crystal & symmetry & case & theory & remark & result & measured \\
\hline
NaZnN & I4/mmm & - & DFT (r2SCAN) & - & density 3.33 g/cm³; cohesive energy 2.57 eV/atom & - \\
CoFe2V3O8 & R-3m & - & DFT (r2SCAN) & - & energy of formation -2.12 eV/atom & - \\
AuS2I & P-1 & - & r²SCAN+D4 & - & energy of formation 0.00 eV/atom & - \\
orthorhombic CaPbO3 & - & - & DFT (r2SCAN) & - & shear modulus 58 GPa; Young's modulus 151 GPa & - \\
K2Ag4S3 & C2/m & - & DFT (r2SCAN) & - & density 4.88 g/cm³; energy above competing phases -2 meV/atom; cohesive energy 3.06 eV/atom & - \\
6R-PbI2 & - & - & r²SCAN+rVV10 & - & net moment 0.00 μB/atom & - \\
Ag2Fe3Cl13 & P1 & - & r²SCAN+rVV10 & - & density 2.95 g/cm³; energy above competing phases 40 meV/atom; cohesive energy 3.04 eV/atom & - \\
LiMnO(PO4) & C2/c & - & DFT (r2SCAN) & - & net moment 0.00 μB/atom & - \\
Na3BiZn2O6 & C2/m & - & DFT (r2SCAN) & - & density 6.04 g/cm³; energy above competing phases 2 meV/atom; cohesive energy 3.69 eV/atom & - \\
Li2S & P4/nmm & - & DFT (r2SCAN) & - & net moment 0.00 μB/atom & - \\
cubic double perovskite Ba2FeMoO6 & - & - & DFT (r2SCAN) & - & energy of formation -2.58 eV/atom & - \\
SrPdH3 & Pm-3m & element: H & DFT (r2SCAN) & - & energy above rivals once emptied of H 73 meV per atom & - \\
TiRh6Si4 & P-6m2 & - & DFT (r2SCAN) & - & density 8.47 g/cm³; cohesive energy 5.94 eV/atom; states at Fermi level 0.42 per eV per atom & - \\
stannite Cu2ZnSiS4 & I-42m & - & HSEsol & - & volume 17.7 Å³/atom & Cu2ZnSiS4 (Pmn21): volume 18.26 Å³/atom (296 K, diffraction) \\
TlPb2ScS4 & R-3m & - & r²SCAN+rVV10 & - & net moment 0.00 μB/atom & - \\
LiMnRhO4 & Imma & - & r²SCAN+U+rVV10 & the magnetic order is undecided & largest atomic moment 2.70 μB; magnetisation 0.49 T; lead of parallel spins over the best other order 0.0 meV per magnetic atom & - \\
Mg2Pb & Fm-3m & - & DFT (PBE) & - & calculated band gap 0.00 eV & - \\
MnPd2F6 & P42/mnm & - & r²SCAN+U & - & largest atomic moment 4.19 μB; magnetisation 0.00 T; lead of parallel spins over the best other order -93 meV per magnetic atom & - \\
KAlTiO4 & I-4 & - & hybrid DFT (HSE06) & - & calculated least direct gap 6.20 eV & - \\
layered LiFeO2 & - & element: Li & r²SCAN+U & - & energy above rivals once emptied of Li 272 meV per atom & - \\
RbClO4 & Cmcm & - & hybrid DFT (HSE06) & - & calculated least direct gap 7.76 eV & - \\
GdPd2Au2 & C2/m & - & DFT (r2SCAN) & - & energy of formation -0.63 eV/atom & - \\
Na3Ag2Te2I & R-3m & - & r²SCAN+rVV10 & - & bulk modulus 27 GPa & - \\
K3NaO2 & P-4m2 & - & DD-r²SCANH & - & excess of the least direct gap over the band gap by DD-r2SCANH 0.11 eV & - \\
CaMn2Sb2 & P-3m1 & - & DFT (r2SCAN) & - & calculated band gap 0.42 eV & - \\
Mn2CrF6 & P21 & - & r²SCAN+rVV10 & - & largest atomic moment 4.19 μB; magnetisation 0.00 T; lead of parallel spins over the best other order -21 meV per magnetic atom & - \\
LiSmS2 & R-3m & - & vdW-DF-cx & - & volume 21.0 Å³/atom & - \\
BeAlPTe & Pmn21 & - & r²SCAN+rVV10 & - & volume 21.4 Å³/atom & - \\
CaBe3O4 & Ama2 & - & DFT (r2SCAN) & - & bulk modulus 140 GPa & - \\
Hg2S & P3121 & - & HSE06+D3 & - & net moment 0.00 μB/atom & - \\
Cs2AuSn & I-42m & - & DFT (r2SCAN) & - & energy of formation -0.34 eV/atom & - \\
Na2Fe2TeSe3 & C2 & - & DFT (r2SCAN) & - & net moment 0.00 μB/atom & - \\